Computed values

r2SCAN predicts that tetragonal HfMo4N4 [I4/m] has a density of 10.30 g/cm³, a mean distance to the nearest neighbour of 2.164 Å, a lattice constant a of 6.823 Å, a lattice constant c of 4.281 Å and a mean distance from the Mo site to its 5 nearest neighbours of 2.190 Å.
PBEsol gives tetragonal UPtGa5 [P4/mmm] a density of 10.47 g/cm³, a mean distance to the nearest neighbour of 2.662 Å, a lattice constant a of 4.294 Å, a lattice constant c of 6.722 Å and a mean distance from the Pt site to its 8 nearest neighbours of 2.564 Å. Measurements on UPtGa5 (P4/mmm) find a = 4.341, c = 6.813 Å (HoGa5Co type).
r2SCAN+rVV10 predicts that NbWSn2Te8 [Pmm2] has a density of 7.278 g/cm³, a mean distance to the nearest neighbour of 2.886 Å, a lattice constant a of 3.714 Å, a lattice constant b of 14.85 Å, a lattice constant c of 6.350 Å and a mean distance from the Sn site to its 6 nearest neighbours of 3.025 Å.
r2SCAN gives orthorhombic GaAl4NAs4 [Imm2] a density of 4.079 g/cm³, a mean distance to the nearest neighbour of 2.241 Å, a lattice constant a of 3.868 Å, a lattice constant b of 19.39 Å, a lattice constant c of 5.333 Å and a mean distance from the N site to its 4 nearest neighbours of 2.060 Å.
HSE06 predicts that monoclinic ScAl3BN5 [Cm] has a density of 3.405 g/cm³, a mean distance to the nearest neighbour of 1.790 Å, a lattice constant a of 10.01 Å, a lattice constant b of 3.041 Å, a lattice constant c of 7.524 Å and a β of the conventional cell of 118.3 °.
HSE06+D3 gives monoclinic C9H10P2 [P2_1] a density of 1.252 g/cm³, a mean distance to the nearest neighbour of 1.174 Å, a lattice constant a of 5.154 Å, a lattice constant b of 10.33 Å, a lattice constant c of 9.060 Å and a β of the conventional cell of 97.72 °.
r2SCAN gives β-GeTe a density of 6.227 g/cm³, a mean distance to the nearest neighbour of 2.989 Å, a lattice constant a of 5.978 Å and a mean distance from the Te site to its 6 nearest neighbours of 2.989 Å. Measurements on GeTe (Fm-3m) find a density of 6.14 g/cm³ (halite) and a = 5.986 Å (diffraction).
r2SCAN gives monoclinic PtPdCo6Si4 [Pm] a density of 9.206 g/cm³, a mean distance to the nearest neighbour of 2.303 Å, a lattice constant a of 5.140 Å, a lattice constant b of 3.750 Å, a lattice constant c of 7.182 Å and a β of the conventional cell of 90.39 °.
PBEsol predicts that cubic NpAl3 [Pm-3m] (uniaxial strain ∥ [110]: +4.5%) (remark: not the ground state) has a density of 6.904 g/cm³, a mean distance to the nearest neighbour of 2.976 Å, a shortest distance from Al to its first shell of neighbours of 2.976 Å, a longest distance from Al to its first shell of neighbours of 3.113 Å and a mean transverse strain of -1.040 %. Measurements on unstrained NpAl3 (Pm-3m) find a density of 6.817 g/cm³ (X-ray density).
HSE06 predicts that In3AlO6 [Cmc21] has a density of 6.502 g/cm³, a mean distance to the nearest neighbour of 1.955 Å, a lattice constant a of 8.554 Å, a lattice constant b of 10.37 Å and a lattice constant c of 5.384 Å.
r2SCAN predicts that rhombohedral ordered Cd0.2Hg0.4Zn0.4S [R3m] has a density of 5.751 g/cm³, a mean distance to the nearest neighbour of 2.426 Å, a lattice constant a of 4.013 Å, a lattice constant c of 99.94 Å and a mean distance from the S site to its 4 nearest neighbours of 2.476 Å.
r2SCAN predicts that tetragonal ordered SrSn0.5Ge0.5P2 [I-4] has a density of 3.911 g/cm³, a mean distance to the nearest neighbour of 2.528 Å, a lattice constant a of 7.079 Å, a lattice constant c of 8.311 Å and a mean distance from the Sr site to its 4 nearest neighbours of 3.070 Å.
HSE06+D3 predicts that triclinic SnTeS4 [P1] has a density of 4.157 g/cm³, a mean distance to the nearest neighbour of 2.473 Å, a lattice constant a of 8.317 Å, a lattice constant b of 8.435 Å and a lattice constant c of 9.946 Å.
PBEsol predicts that orthorhombic FeMnPtAu5 [Pmm2] has a density of 16.95 g/cm³, a mean distance to the nearest neighbour of 2.742 Å, a lattice constant a of 3.816 Å, a lattice constant b of 4.065 Å, a lattice constant c of 8.150 Å and a mean distance from the Mn site to its 12 nearest neighbours of 2.793 Å.
HSE06+D3 gives Kr [Fm-3m] a density of 2.487 g/cm³, a mean distance to the nearest neighbour of 4.293 Å, a lattice constant a of 6.071 Å and a mean distance from the Kr site to its 12 nearest neighbours of 4.293 Å. In the lab, it shows a = 5.721 Å (fcc, 80 K). In the lab, Kr (fcc, Fm-3m) shows a density of 2.826 g/cm³ (solid).
PBEsol gives monoclinic Co2InBi2 [P2_1/m] a density of 11.05 g/cm³, a mean distance to the nearest neighbour of 2.625 Å, a lattice constant a of 5.119 Å, a lattice constant b of 4.089 Å, a lattice constant c of 9.397 Å and a β of the conventional cell of 96.06 °.